Simulation summary

Ni₃Fe [R3̄m, no. 166] by EAM (force field) -> average volume per atom 11 Å^3/atom [lab value: Ni3Fe (Pm-3m): volume = 11.14 Å³/atom (diffraction)]
ordered CdS₀.₅Se₀.₅ [R3̄m, no. 166] by DFT-PBEsol -> average volume per atom 21 Å^3/atom
NiAs-type TiAs [P63/mmc], -0.8% biaxial strain in the (0001) plane by PET-MAD-S 1.6 (machine-learned potential) -> average volume per atom 18 Å^3/atom
GaAlO₃ [R3̄, no. 148], under uniaxial strain of -1.2% in the [0001] direction by PET-OMAD-S (machine-learned potential) -> average volume per atom 9 Å^3/atom
ordered In₀.₂₅Al₀.₇₅As [Amm2, no. 38], -1% isotropic strain within the (010) plane by DFT-PBEsol -> average volume per atom 24 Å^3/atom
Sn2Pt2S7Se [Cm], -1% uniaxial strain along [010] by DFT-PBE -> average volume per atom 23 Å^3/atom
rubidium hydroxide [P2₁/m, no. 11], -0.75% isotropic strain within the (010) plane by PET-OMAD-S (machine-learned potential) -> average volume per atom 16 Å^3/atom
3C-elemental silver, at 6 gigapascals by CHGNet 0.3.0 (machine-learned potential) -> average volume per atom 17 Å^3/atom [lab value: Ag (Fm-3m) at ambient pressure: volume = 17.06 Å³/atom (diffraction)]
ordered Ta₀.₅Nb₁.₅AsBi [Cm, no. 8] by PET-OMat-S (machine-learned potential) -> average volume per atom 21 Å^3/atom
HfZr2SiO8 [I-4] by MACE-MPA-0 (machine-learned potential) -> average volume per atom 11 Å^3/atom
A-type scandia, under uniaxial strain of +2.4% in the [112̄0] direction by rigid-ion Morse (force field) (remark: doubtful: it relaxed to a cell whose proportions differ from the given one's by over 8%) -> average volume per atom 12 Å^3/atom [lab value: unstrained Sc2O3 (Ia-3): volume = 11.96 Å³/atom (diffraction)]
WAl₄ [Cm, no. 8], under uniaxial strain of +0.5% in the [001] direction by DFT-r2SCAN -> average volume per atom 16 Å^3/atom
ordered Mg₀.₇₅Cd₀.₁₂₅Zn₀.₁₂₅O [P4/mmm, no. 123], under uniaxial strain of -1% in the [001] direction by SevenNet-l3i5 (machine-learned potential) -> average volume per atom 10 Å^3/atom
BaTiO3 [Amm2] by DFT-PBEsol -> average volume per atom 13 Å^3/atom [lab value: volume = 12.87 Å³/atom (diffraction)]
Hf₄AuAgAl₆ [C2/m, no. 12] by MACE-MPA-0 (machine-learned potential) -> average volume per atom 18 Å^3/atom
Hf₂N₂S [P6₃/mmc, no. 194] by DFT-PBEsol -> average volume per atom 14 Å^3/atom
HfSiC2 [P3m1] by DFT-PBEsol -> average volume per atom 13 Å^3/atom
ordered Hf₀.₂₅Zr₀.₇₅O₂ [C2/m, no. 12] by DFT-PBE -> average volume per atom 13 Å^3/atom
HfSi₃C₂Ge₂ [P3m1, no. 156] by DFT-PBE -> average volume per atom 15 Å^3/atom
NbWO₅ [I4mm, no. 107] by DFT-PBE -> average volume per atom 19 Å^3/atom
Fe₂Co₃PtNi₆ [Pm, no. 6], +2% isotropic strain within the (010) plane by EAM (force field) -> average volume per atom 11 Å^3/atom
MgSn₅O₆ [Cm, no. 8] by r2SCAN+D3(BJ) -> average volume per atom 17 Å^3/atom
PbGeSe₃ [P3m1, no. 156], +3% isotropic strain within the (0001) plane by rVV10 -> average volume per atom 27 Å^3/atom
ordered In₀.₅Ga₀.₂₅Al₀.₂₅As [Pm, no. 6], +2% isotropic strain within the (001) plane by DFT-PBE -> average volume per atom 27 Å^3/atom
AgCd [Pm3̄m, no. 221] by DFT-PBE -> average volume per atom 19 Å^3/atom [lab value: volume = 18.46 Å³/atom (diffraction)]
Ti₃VO₈ [Cm, no. 8], -1.5% isotropic strain within the (001) plane by DFT-PBE -> average volume per atom 12 Å^3/atom
HfZr2GeO8 [I-4], +1% biaxial strain in the (001) plane by MACE-MPA-0 (machine-learned potential) -> average volume per atom 11 Å^3/atom
Ge₃Si₂C₇ [Cm, no. 8], +2.4% isotropic strain within the (100) plane by PET-MAD-S 1.6 (machine-learned potential) -> average volume per atom 11 Å^3/atom
Sn₃SSeTe [I4mm, no. 107] by CHGNet 0.3.0 (machine-learned potential) -> average volume per atom 29 Å^3/atom
Na3WN3 [Cc] by MACE-MPA-0 (machine-learned potential) -> average volume per atom 16 Å^3/atom [lab value: volume = 15.37 Å³/atom (293 K, diffraction)]
GeSiN₂O [Cc, no. 9], -3% isotropic strain within the (010) plane by DFT-PBEsol -> average volume per atom 12 Å^3/atom
TaSnS₈ [P422, no. 89] by DFT-PBE -> average volume per atom 22 Å^3/atom